DFT results

compound & space group & system & method & net magnetic moment [μB/atom] & expt. \\
\hline
Cr$_{2}$Te$_{3}$ & R$\bar{3}$ & uniaxial strain ∥ [0001]: +3.6%, transverse dimensions constant & PBEsol & 0.02 & unstrained Cr2Te3 (P-31c): net moment 0.8 μB/atom (from magnetisation measurements) \\